Calculated properties

According to PET-OMat-S+D3(BJ) (machine-learned potential), Cd3SSeTe (space group P3m1, #156) has a cell volume per atom of 29 Å³/atom.
At the r2SCAN+SOC level, Li2AgBi (space group F-43m) shows a cell volume per atom of 20 Å³/atom. In the lab, it shows a volume of 19.10 Å³/atom (diffraction).
According to PBE, zinc blende BP (space group F-43m, #216) has a cell volume per atom of 12 Å³/atom. Measurements on it find a volume of 11.68 Å³/atom (diffraction).
According to r2SCAN, In2BAlN4 (space group I-4, #82) (-2% (001) biaxial strain) has a cell volume per atom of 11 Å³/atom.